First-principles data

2H-TaS₂, isolated sheet, 4-layer / PBE+D3(BJ) / mean nearest-neighbour distance: 2.468 Å / separation of the outermost nuclei along the surface normal: 21.22 Å / average interlayer spacing: 6.027 Å
Pt₄GeSi₃ [#6], neutral antisite Si on the Pt sublattice (Si_Pt) (site 4 of 4), 32-atom host supercell, chemical potentials taken from the elemental phases / DFT (PBEsol) / energy of formation: 2.82 eV
Zr₃CN [#148] / DFT-LDA (remark: doubtful: it includes the strain energy of another functional's geometry) / enthalpy of formation: -1.23 eV/atom
Cu₃Sn [#59], (100) surface, d_slab = 8.7 Å / DFT (PBE) / work function Φ: 4.46 eV
BaTaO₃ [#221] / MACE-MPA-0 (machine-learned potential) / cell volume per atom: 14.1 Å³ per atom
Sn₃Si₃N₈ [#6] / HSEsol / calculated maximum bandgap in the neighbourhood of the Fermi energy: 2.826 eV / calculated E_gap (HOMO-LUMO): 2.826 eV
TiH₂, thin (111)-oriented layer, approximately 10 Å thick / DFT (PBE) / work function Φ: 4.16 eV
RuCoAl2 [P4/mmm], (110) surface, 10.3 Å film / DFT (PBEsol) / mean nearest-neighbour distance: 2.475 Å / slab thickness between the outermost nuclei: 8.328 Å / minimum nearest-neighbour distance: 2.396 Å
rocksalt PbSe / DFT (PBE) / maximum phonon frequency at Γ (simulation cell): 81.61 1/cm
InGaSSe [R3m], Cl substituting for S (next to 3 In), 1 in 8 / rev-vdW-DF2 / substitution energy E_sub: 0.55 eV
R8 Ge, substitutional Ga (Ga_Ge) (site 1 of 2), substitution level 1/32 / GFN1-xTB (tight binding) / average DOS within approximately ±0.4 eV of the Fermi level: 0.218 states/eV per atom
SnSi₄C₅ [#8], substitutional N impurity at the C site (N_C) (site 3 of 5), substitution level 1/15 / MACE-MPA-0 (machine-learned potential) / substitution energy E_sub: -1.53 eV
MoRu [#187], (112̄0) surface, d_slab = 9.6 Å / PET-OMat-S (machine-learned potential) / E_surf: 2.57 J/m2
SiGe₅N₈ [#9], neutral missing Ge atom (v_Ge) (site 3 of 5), simulation box of 28 atoms / HSEsol / calculated maximum bandgap in the neighbourhood of the Fermi energy: 1.748 eV / calculated E_gap (HOMO-LUMO): 1.079 eV / net magnetic moment of the simulation cell (spin only): 4 μ_B / maximum site-projected spin moment: 0.674 μ_B
zinc-blende GaP [F-43m] / PET-OMat-S (machine-learned potential) / enthalpy of formation: -0.42 eV/atom [expt.: formation enthalpy = -103.2 kJ/mol (298 K, tin solution calorimetry)]
RuNiGe₄ [#166] / DFT (PBEsol) / lattice parameter along the a axis: 4.057 Å / lattice parameter c: 20.12 Å
Sn₃Ge₂ [#127], (100) surface, d_slab = 12.0 Å / r2SCAN meta-GGA / E_surf: 0.32 J/m2
Sr₂SeS [#123] / HSE06@PBE / calculated VBM–CBM gap: 3.32 eV
Ga6AsP2Sb3 [P31m], (10-10) surface, 6.2 Å film / DFT (PBE) / E_surf: 0.41 J/m2
rocksalt ScAs, neutral interstitial As (Asᵢ), simulation box of 32 atoms / DFT (PBEsol) / maximum host-atom displacement Δr_max: 0.285 Å
SnPt₃S₂Se₆, isolated sheet / TPSS (remark: doubtful) / ionization potential: 5.82 eV
NbWSi₄ [#65] / DFT (PBEsol) / lattice parameter along the a axis: 4.566 Å / b-axis lattice constant: 7.987 Å / lattice parameter c: 4.566 Å
zincblende AlAs [#216], (110) surface, d_slab = 8.1 Å / HSE06 hybrid DFT / calculated VBM–CBM gap: 1.87 eV [expt.: bulk AlAs (cubic, F-43m): band gap = 2.16 eV (indirect)]
β-HgS [F-43m], (110) surface, 10.4 Å film / DFT (PBEsol) / mean nearest-neighbour distance: 2.499 Å / slab thickness between the outermost nuclei: 8.649 Å / minimum nearest-neighbour distance: 2.468 Å